First-principles data

GaSe [C2/m]
functional: vdW-DF2
formation energy: -0.6 eV per atom
measured: GaSe (phase not stated): formation enthalpy -161.2 kJ/mol

HfZrTaN3 [C2/c]
functional: r2SCAN+rVV10
formation energy: -1.7 eV per atom

MnCoSe₂ [P4̄m2]
functional: rVV10
remark: doubtful
formation energy: -0.3 eV per atom

Cd₂Zn₃S₄Te [R3m]
functional: AM05
remark: doubtful: it includes the strain energy of another functional's geometry
formation energy: -0.6 eV per atom

InGa₂N₂As [P3m1]
functional: DFT (LDA)
remark: doubtful: it includes the strain energy of another functional's geometry
formation energy: -0.3 eV per atom

Hf4GeSi [I422]
functional: rev-vdW-DF2
formation energy: -0.7 eV per atom

Zr₂Ga [I4/mmm]
functional: RPA@r2SCAN
formation energy: -0.4 eV per atom
measured: Zr2Ga (I4/mcm): formation enthalpy -160 kJ/mol, or -0.553 eV per atom (give or take 0.022, by direct synthesis calorimetry)

Sn4Ge3PbSi2 [R3m]
functional: DFT-r2SCAN
formation energy: 0.2 eV per atom

WTi₃C₄ [I4/mmm]
functional: rev-vdW-DF2
remark: doubtful: it includes the strain energy of another functional's geometry
formation energy: -0.8 eV per atom

In₂NSb [R3m]
functional: DFT-r2SCAN
formation energy: 0.1 eV per atom

HfP₂O₆F₂ [P3̄m1]
functional: r2SCAN+rVV10
remark: doubtful: it includes the strain energy of another functional's geometry
formation energy: -3.1 eV per atom

2H-VTe2 [P63/mmc]
functional: TM
remark: doubtful: it includes the strain energy of another functional's geometry
formation energy: -0.4 eV per atom

KMgSbCl6 [P312]
functional: DFT-PBEsol
formation energy: -1.5 eV per atom

Zr₄C₂SbP [P6̄m2]
functional: PET-OMat-S (machine-learned potential)
formation energy: -1.0 eV per atom

MgGeP₂O₈ [C2/m]
functional: SCAN+rVV10
formation energy: -2.5 eV per atom

Ca₃Fe₂PbO₉ [P3̄m1]
functional: DFT-HSE06
formation energy: -1.7 eV per atom

CaHgZn₂Te₄ [I4̄]
functional: DFT-HSE06
formation energy: -0.7 eV per atom

Cd3HgSe2Te2 [P3m1]
functional: PET-OMat-S (machine-learned potential)
formation energy: -0.4 eV per atom

Rb₂AsBr₅ [I4mm]
functional: DFT-r2SCAN
formation energy: -1.4 eV per atom

WIr [P4/mmm]
functional: DFT-r2SCAN
formation energy: -0.3 eV per atom

MgZnPt₂O₆ [R3]
functional: r2SCAN+D3(BJ)
formation energy: -1.3 eV per atom

Y₃PBi₂ [P3̄m1]
functional: MACE-MPA-0 (machine-learned potential)
formation energy: -1.1 eV per atom

KZn₂BO₃Cl₂ [R32]
functional: DFT (LDA)
formation energy: -2.1 eV per atom

Cd₂HgZn₃Se₆ [P3m1]
functional: r2SCAN+SOC
formation energy: -0.7 eV per atom